First-principles data

MACE-MPA-0 (machine-learned potential) run on cubic CaHfKNbO6 (F-43m, no. 216) finished: volume per atom = 13.6 Å^3/atom
DFT-PBE run on hexagonal FeIn2MnO6 (P-6m2, no. 187) finished: magnetic moment per atom = 0.86 Bohr magnetons per atom
DFT-PBEsol run on trigonal CdCu2O4Si (P-3m1, no. 164) (remark: doubtful: it includes the strain energy of another functional's geometry) finished: formation energy per atom = -0.86 eV per atom
RPBE run on ScGa2BP4 (Pm) (remark: doubtful) finished: m_e* = 0.50 m_0
SevenNet-l3i5 (machine-learned potential) run on rhombohedral As3In5PSb (R3m, no. 160) finished: single-crystal elastic constant C44 = 18.21 GPa, isotropic Poisson ratio (VRH) = 0.303, Vickers hardness predicted by an empirical model = 3.077 GPa, longitudinal sound speed in the polycrystalline material = 3.723 km/s, v_t (polycrystal) = 1.979 km/s, Debye temperature Θ_D from the average sound velocity = 211.0 K
DFT-PBEsol run on orthorhombic AuCuSn8 (C222, no. 21) finished: volume per atom = 25.6 Å^3/atom
PET-OMAD-S+D3(BJ) (machine-learned potential) run on monoclinic Al2Ga2N5Y (Cm, no. 8) finished: bulk modulus K = 207 GPa
PBE+U run on tetragonal Co2O7SnSr2 (P-42_1m, no. 113) finished: length of lattice vector a = 8.351 Å, unit cell dimension c = 5.461 Å
DFT-PBE run on wurtzite GeSi (P6_3mc, no. 186) (remark: without LO-TO splitting) finished: highest optical phonon frequency at Γ = 396 cm-1; vs measured: Si0.5Ge0.5 (diamond-type random alloy, Fd-3m): highest zone-centre phonon = 490 cm⁻¹ (film, 300 K, Raman scattering)
DFT-PBE run on trigonal Ge2SiSn (P3m1, no. 156), P = 3 GPa finished: length of lattice vector a = 4.085 Å, unit cell dimension c = 6.789 Å, density ρ = 4.944 g/cm3, mean nearest-neighbour (NN) spacing = 2.457 Å, minimum first-shell distance around Sn = 2.571 Å, maximum distance from Sn to its first-shell neighbors = 2.644 Å
PET-OMAD-S+D3(BJ) (machine-learned potential) run on GaAl2Sb3 (P3m1) finished: volume per atom = 28.0 Å^3/atom
MACE-MPA-0 (machine-learned potential) run on orthorhombic HfO8SiZr2 (Amm2, no. 38) finished: volume per atom = 11.2 Å^3/atom
PET-MAD-S 1.6 (machine-learned potential) run on wurtzite AsGa, constrained to the AlAs lattice (remark: without LO-TO splitting) finished: highest optical phonon frequency at Γ = 258 cm-1; vs measured: AsGa (P63mc): highest zone-centre phonon = 267 cm⁻¹ (nanostructure, Raman scattering at room temperature)
DFT-PBEsol run on trigonal CHfNW (P3m1, no. 156) finished: length of lattice vector a = 2.970 Å, unit cell dimension c = 5.758 Å, density ρ = 14.66 g/cm3, mean nearest-neighbour (NN) spacing = 2.203 Å
DFT-PBEsol run on monoclinic Hf2MoN4W (C2/m, no. 12), uniaxially strained by +2.4% along [010], zero transverse strain finished: computed VBM–CBM gap = 0.00 eV
HSE06@PBE run on thortveitite-type Ge2In2O7, shear strain of +5.4% between the [100] and [010] directions finished: computed VBM–CBM gap = 3.73 eV; vs measured: unstrained Ge2In2O7 (C2/m): band gap = 4.43 eV
revPBE+D3(BJ) run on LiBSe2 (P3m1), +1.5% biaxial strain in the (0001) plane finished: E_strained − E_unstrained = 3.588 meV/atom, mean in-plane stress σ_∥ (positive = tensile) = 2.175 GPa
AM05 run on trigonal F3Sc (P-3m1, no. 164), P = 12 GPa finished: computed VBM–CBM gap = 5.80 eV
DFT-PBE run on orthorhombic O4TaW (Cmmm, no. 65), +2% biaxial strain parallel to (001), zero out-of-plane strain finished: mean nearest-neighbour (NN) spacing = 2.052 Å, minimum first-shell distance around Ta = 2.076 Å, maximum distance from Ta to its first-shell neighbors = 2.100 Å
PET-OMAD-S (machine-learned potential) run on Ta2Nb3As5 (R-3m) finished: G_H = 46.07 GPa, Young's modulus E in the Hill approximation = 125.5 GPa, single-crystal elastic constant C11 = 204.8 GPa, single-crystal elastic constant C12 = 121.3 GPa, single-crystal elastic constant C13 = 132.0 GPa, single-crystal elastic constant C33 = 189.1 GPa
mBJ run on Hf3Ge2SiN8 (Pm) finished: m_e* = 0.51 m_0
DFT (LDA) run on tetragonal Mn4SeTe3 (P4mm, no. 99) finished: maximum local spin moment = 3.380 Bohr magnetons
HSE06@PBE run on tetragonal Ga2Se4Zn (I-4, no. 82), constrained to the CdGa2Se4 lattice finished: computed minimum vertical band gap = 2.025 eV; vs measured: unstrained Ga2Se4Zn (defect chalcopyrite, I-4): band gap = 2.2 eV (298 K, approximate)
PET-MAD-S 1.6 (machine-learned potential) run on Cs2AgLaCl6 (Fm-3m) finished: G_H = 8.81 GPa, Young's modulus E in the Hill approximation = 23.56 GPa, single-crystal elastic constant C11 = 40.12 GPa, single-crystal elastic constant C12 = 16.13 GPa, single-crystal elastic constant C44 = 7.15 GPa, isotropic Poisson ratio (VRH) = 0.337
PBE+U run on trigonal Mn4O9V2 (P-3c1, no. 165) finished: volume per atom = 11.2 Å^3/atom
PBEsol+D3 run on orthorhombic GeO6Si2 (C222, no. 21), uniaxial strain ε = +2% along [100] finished: m_e* = 1.67 m_0
HSE06@PBE run on 4H-SZn (P6_3mc, no. 186), P63mc starting geometry (form 2) finished: computed VBM–CBM gap = 3.18 eV; vs measured: band gap = 3.85 eV (4H)
DFT (LDA) run on I6PbSn, atomically thin sheet, both in-plane lattice constants changed by +4.8% finished: VBM depth below vacuum = 6.57 eV
DFT-PBE run on M'-O4TaY, ε_biax = -2.4% in the (001) plane finished: length of lattice vector a = 5.024 Å, lattice constant b = 5.406 Å, unit cell dimension c = 5.421 Å, density ρ = 7.574 g/cm3, mean nearest-neighbour (NN) spacing = 1.983 Å, minimum first-shell distance around Ta = 1.875 Å; vs measured: O4TaY (M' monoclinic, P2/c): density = 7.55 g/cm³ (lightly doped phosphor); O4TaY (P2/c): a = 5.11, c = 5.292 Å (XRD, on the paper's own axes)
DFT-PBEsol run on GeSe4Sn, atomically thin sheet, both in-plane lattice constants changed by -2.4% finished: electron affinity (EA) = 5.37 eV
DFT-PBE run on monoclinic CdNiTe2 (Cm, no. 8) finished: volume per atom = 29.5 Å^3/atom
DFT-PBE run on monoclinic Li3Ni2O6Sb (C2/c, no. 15) finished: magnetic moment per atom = 0.33 Bohr magnetons per atom